Calculated properties

CaCl$_3$Tl in Cmcm was studied in HSE06, where its calculated E$_g$ (direct) equals 5.24 eV.
BiO$_4$Sc in I4$_1$md was studied in HSE06, where its calculated E$_g$ (direct) equals 1.39 eV and its calculated E$_g$^SOC equals 1.42 eV.
Within HSE06, O$_2$SrZn in P3$_1$21 is found to have a calculated E$_g$ (direct) of 3.86 eV, a calculated E$_g$^SOC of 3.86 eV, a ρ$_{calc}$ of 5.04 g/cm^3 and an energy relative to competing phases of 13 meV per atom. In experiments on O2SrZn (Pnma), the band gap is 3.95 eV (nanostructure, optical absorption edge).
Within LDA, pabstite (BaO$_9$Si$_3$Sn) is found to have a calculated E$_g$ (direct) of 4.23 eV.
Mg$_{11}$Mn$_2$O$_{13}$ in Immm was studied in HSE06, where its calculated E$_g$ (direct) equals 4.30 eV, its ρ$_{calc}$ equals 3.92 g/cm^3 and its energy relative to competing phases equals 16 meV per atom.
Within HSE06, Ag$_2$SeSiTe$_2$ in Cmc2$_1$ is found to have a calculated E$_g$ (direct) of 1.45 eV and a calculated E$_g$^SOC of 1.04 eV.
Within HSE06, In$_2$O$_7$V$_2$ in Fd$\bar{3}$m is found to have a calculated E$_g$ (direct) of 2.64 eV.
Within HSE06, Ag$_2$GaInSe$_2$Te$_2$ in C2 is found to have a calculated E$_g$ (direct) of 1.12 eV and a calculated E$_g$^SOC of 0.93 eV.
Ga$_2$O$_4$Sn in P$\bar{6}$2c was studied in HSE06, where its calculated E$_g$ (direct) equals 3.47 eV and its ρ$_{calc}$ equals 5.12 g/cm^3.
O$_8$TiW$_2$ in P$\bar{3}$m1 was studied in HSE06, where its calculated E$_g$ (direct) equals 3.99 eV.
Within HSE06, HgSTe$_2$Zn$_2$ in Cmc2$_1$ is found to have a calculated E$_g$ (direct) of 1.61 eV and a calculated E$_g$^SOC of 1.40 eV.
Within HSE06, Lu$_2$O$_5$Zr in Cmcm is found to have a calculated E$_g$ (direct) of 5.97 eV and a calculated E$_g$^SOC of 5.78 eV.